Calculated properties

compound & space group & system & theory & result & expt. \\
\hline
LiMgPdSn & P4222 & - & PET-OMat-S (machine-learned potential) & Voigt–Reuss–Hill shear modulus 28.75 GPa; E$_{Hill}$ 74.83 GPa; highest zone-center phonon frequency of the computed cell 372.9 cm⁻¹; ΔE relative to the F$\bar{4}$3m configuration 63.14 meV/atom; VRH Poisson's ratio 0.301 & - \\
La2Lu2SiGeO & I4mm & - & r2SCAN meta-GGA & DOS within ~0.4 eV of E$_F$ 0.685 states/eV per atom & - \\
ordered Hg$_{0.25}$Zn$_{0.75}$S$_{0.25}$Te$_{0.75}$ & R3m & +1.5% (0001) biaxial strain & PBE0-1/3 & calculated VBM–CBM gap 1.78 eV & - \\
Sc2Rh4PbAl & P4/mmm & - & PBEsol+SOC & DOS within ~0.2 eV of E$_F$ 0.316 states/eV per atom & - \\
WSc$_6$O$_{12}$ & R$\bar{3}$ & +2.4% (0001) biaxial strain & HSE06 hybrid DFT & calculated minimum direct energy gap 4.750 eV; mean biaxial stress (tension positive) 6.941 GPa & - \\
Mn$_2$BaAs$_2$O & P4/mmm & magnetic moments in a 120° spiral & AM05 & net magnetization 0.00 Bohr magnetons per atom & - \\
ordered Pb$_3$Mg$_2$Se$_2$Te$_{0.5}$S$_{2.5}$ & Pm & - & r2SCAN meta-GGA & average nearest-neighbor distance at the 6-coordinate Mg site 2.821 Å & - \\
C$_6$H$_8$N$_2$O$_2$ & P2$_1$/c & - & r2SCAN+D3(BJ) & mean atomic volume 8.4 Å³/atom & volume 9.13 Å³/atom (100 K, diffraction) \\
tetraindium tritelluride & Pnnm & - & M06-SX & calculated VBM–CBM gap 0.69 eV & band gap 0.48 eV \\
BiPtBaO$_6$ & P312 & - & SevenNet-0 (machine-learned potential) & Voigt–Reuss–Hill shear modulus 29.54 GPa; E$_{Hill}$ 79.01 GPa; C$_{11}$ 146.1 GPa; C$_{12}$ 84.14 GPa; C$_{13}$ 53.84 GPa; C$_{33}$ 90.19 GPa & - \\
Al$_4$NiAg$_2$ & R$\bar{3}$m & - & DFT-LDA & calculated VBM–CBM gap 0.00 eV & - \\
Cu$_4$Pd & C2/m & - & SevenNet-l3i5 (machine-learned potential) & heat of formation -0.06 eV atom⁻¹ & - \\